DFT results

Sb2SeTe2, atomically thin sheet, +4.8% biaxial strain in its plane
functional: DFT (PBE)
remark: doubtful: the gap is so narrow that the bands may be inverted
electron band mass: 0.09 m0

InAlP2 (P3m1)
functional: PET-OMat-S (machine-learned potential)
mean atomic volume: 23 Å3/atom

YSc2InN4 (I4/mmm), +4.5% shear strain between [110] and [001]
functional: DFT (r2SCAN)
remark: without LO-TO splitting
highest-frequency Γ mode without LO–TO splitting: 541 1/cm

Fe2PBr (R-3m)
functional: AM05
average band velocity magnitude at EF: 1.401 10⁵ m/s
largest on-site spin moment: 1.016 Bohr magnetons

V2Ni3P2O14 (P-1)
functional: DFT (r2SCAN)
net spin moment: 0.2 Bohr magnetons per atom

Ga2CO (P-6m2)
functional: MACE-MPA-0 (machine-learned potential)
remark: without LO-TO splitting
highest-frequency Γ mode without LO–TO splitting: 473 1/cm

W3MoS2Se6 (P3m1)
functional: DFT-LDA
calculated energy gap: 0.6 eV

Zn3S2Se (P6_3mc)
functional: r2SCAN+D3(BJ)
remark: doubtful: it includes the strain energy of another functional's geometry
energy relative to the P3m1 ordering with 33% unlike pairs: 0.004 meV/atom

CaCoF5 (C2/c)
functional: PBE+U
net spin moment: 0.0 Bohr magnetons per atom

Zr3NbC4 (R-3m)
functional: rSCAN
calculated energy gap: 0.0 eV

CdZnTe2 (R3m), -2% biaxial strain in the (0001) plane
functional: DFT-LDA
mean atomic volume: 30 Å3/atom

rocksalt VN (Fm-3m)
functional: DFT-LDA
mean atomic volume: 8 Å3/atom
experiment: volume = 8.77 Å³/atom (diffraction)

CsGeClI2 (Pmmm)
functional: DFT (PBE)
ΔEf: -1.0 eV per atom

CdF2, atomically thin sheet
functional: GLLB-SC
calculated energy gap: 7.3 eV

ZrSi2O6 (C222), +4.5% biaxial strain in the (010) plane
functional: PBE0
calculated smallest direct gap: 7.206 eV

TaVMoO8 (Cm)
functional: PBEsol+U
calculated smallest direct gap: 1.919 eV